* Yb2CdS4 (Fd-3m, no. 227): r2SCAN+D4 formation energy -1.70 eV atom⁻¹
* tungsten ditelluride (Pmn21, no. 31): AM05 (remark: it relaxed far from the starting structure; the same as without the splitting, since it is a metal in AM05) highest zone-center phonon frequency with LO-TO splitting 245 1/cm
* tetrahydroxydiboron (P21/c, no. 14), on the r2SCAN+rVV10 structure: RPA E_coh 4.45 eV atom⁻¹
* L21 Ni2MnSn: LAK atomic volume 14.4 Å³ per atom; vs observed: volume 13.85 Å³/atom (diffraction)
* ZnCr2Se4 (Fd-3m): HSE06+D3 (remark: D3 may have made this false) calculated direct gap E_g^dir 1.20 eV; vs observed: band gap 1.28 eV (cubic normal spinel, single crystal, 300 K, optical)
* B20 cobalt monosilicide: DFT-HSE06 C33 342 GPa, C44 122 GPa, C66 122 GPa; vs observed: C44 118.5 GPa (single crystal, 6.5 K, sound velocities)
* L21 Co2TiSi: revPBE net magnetic moment μ 0.50 μB per atom; vs observed: saturation moment per atom 0.49 μB (L2_1)
* HoRh (Pm-3m): B3LYP formation energy -1.20 eV atom⁻¹; vs observed: formation enthalpy -174 kJ/mol (298 K, high temperature calorimetry)
* Pt2Al3 (P-3m1, no. 164): BEEF-vdW cell length a 4.248 Å, c-axis lattice parameter 5.256 Å; vs observed: a = 4.208, c = 5.172 Å (Ni2Al3 type)
* double perovskite barium gadolinium niobate (I4/m, no. 87): DFT-PBE static ε_r 61.2; vs observed: static permittivity 40 (Hakki-Coleman resonator)
* B2 PdAl (Pm-3m): DFT-HSE06 formation energy -1.02 eV atom⁻¹; vs observed: PdAl (phase not stated): formation enthalpy -185 kJ/mol
* blythite (Mn5Si3O12): B3LYP calculated electronic band gap 3.03 eV